Ta3NbTe2 [Pmma] by r2SCAN+rVV10 (remark: the magnetic order is undecided) → net magnetic moment 0.06 μB/atom
K2Au2P2Se6 [C2/m] by optB86b-vdW → volume 26.8 Å³/atom
Cl6 Cs2 Cu1 Sb1 [No. 225] by HSEsol → net magnetic moment 0.00 μB/atom
B1 N1 U3 [No. 63] by r2SCAN+rVV10 → net magnetic moment 0.00 μB/atom
CsK2Lu3O6 (cesium potassium lutetium oxide) [No. 12] by an optimally tuned hybrid (PBE-based, with a spin-orbit correction) → calculated excess of the least direct gap over the band gap, by the optimally tuned hybrid 0.19 eV
orthorhombic CaVO3 [Pnma] by r2SCAN+U+rVV10 → net magnetic moment 0.00 μB/atom
BiGaO3 (bismuth gallium oxide) [No. 161] by HSE06+D3 → calculated least direct gap 4.49 eV, density 9.25 g/cm³
W4CrGaB2 (tungsten chromium gallium boride) [No. 140] by DFT-r2SCAN → volume 12.3 Å³/atom
Cl1 Eu6 N1 Sn2 [No. 225] by DFT-r2SCAN → largest atomic moment 6.66 μB, magnetisation 1.70 T, size of the spin polarisation at Fermi level 91 %, lead of parallel spins over the best other order 9 meV per magnetic atom
F1 Na1 Ni4 O4 [No. 10] by DFT-r2SCAN → formation energy -1.43 eV/atom
YAuO2 (yttrium gold oxide) [No. 166] by r2SCAN+rVV10 → calculated band gap 2.95 eV
Hf-Pd compound HfPd [No. 62] by DFT-r2SCAN → density 12.79 g/cm³, energy above competing phases 18 meV/atom, cohesive energy 5.90 eV/atom, states at Fermi level 0.68 per eV per atom
LiCaF3 [Cmcm] by DFT-HSE06 → calculated least direct gap 9.84 eV
AgV2S4 (silver vanadium sulfide) [No. 141] by DFT-r2SCAN → largest atomic moment 1.57 μB, magnetisation 0.27 T, size of the spin polarisation at Fermi level 97 %, lead of parallel spins over the best other order 55 meV per magnetic atom
Ac2NiMnO6 (actinium nickel manganese oxide) [No. 225] by r2SCAN+U → magnetisation 0.48 T
lithium fluoride [No. 136], compare: structure by DFT-PBE → volume in PBE 10.83 Å³ per atom, formation energy in PBE -2.945 eV per atom; vs experiment: LiF (Fm-3m): volume 8.17 Å³/atom (diffraction); LiF (NaCl type, Fm-3m): formation enthalpy -147.1 kcal/mol (298 K)
TmPd4In3 [Im-3m] by DFT-PBE → bulk modulus 109 GPa
RbCrBr3 (rubidium chromium bromide) [No. 14] by r2SCAN+rVV10 → largest atomic moment 3.52 μB, magnetisation 0.00 T, lead of parallel spins over the best other order -3.1 meV per magnetic atom
Eu2 O1 Rb2 Te2 [No. 139] by DFT-HSE06 → calculated band gap 1.76 eV
Na2AgAs [Cmcm] by DFT-PBE → formation energy -0.39 eV/atom
RbU2O6 (rubidium uranium oxide) [No. 46] by DFT-r2SCAN → calculated band gap 0.51 eV
V2Mn4AlSi [P4/mmm] by DFT-r2SCAN → bulk modulus 115 GPa
Cs3Na2Ni2F12 (cesium sodium nickel fluoride) [No. 8] by r2SCAN+U → density 4.15 g/cm³, energy above competing phases 67 meV/atom
Y-Fe-Ga compound YFe6Ga6 [No. 71] by DFT-r2SCAN → formation energy -0.28 eV/atom
CsKTe (cesium potassium telluride) [No. 61] by HSE06, on r2SCAN's cells → HSE06 gap's slope with the logarithm of the volume -1.53 eV, HSE06 gap's slope with pressure 145.6 meV per GPa
Br4 Cl1 Sb1 [No. 12] by r2SCAN+D4 → volume 37.1 Å³/atom
TiNiAs [F-43m] by DFT-r2SCAN → formation energy -0.69 eV/atom
K-Rh-Bi compound KRh3Bi2 [No. 191] by DFT-r2SCAN → volume 22.0 Å³/atom
PbMnCl4 (lead manganese chloride) [No. 88] by r2SCAN+U → largest atomic moment 4.38 μB, magnetisation 0.00 T, lead of parallel spins over the best other order -3 meV per magnetic atom
uranium diboride [No. 191], ISPIN = 1 by DFT-r2SCAN → bulk modulus 214 GPa; vs experiment: UB2 (P6/mmm): bulk modulus 216 GPa
La4O4Se3 [Amm2] by r2SCANh → volume 21.1 Å³/atom; vs experiment: volume 21.19 Å³/atom (diffraction)
Li2 Mn3 O8 Sb1 [No. 12] by r2SCAN+U → volume 11.0 Å³/atom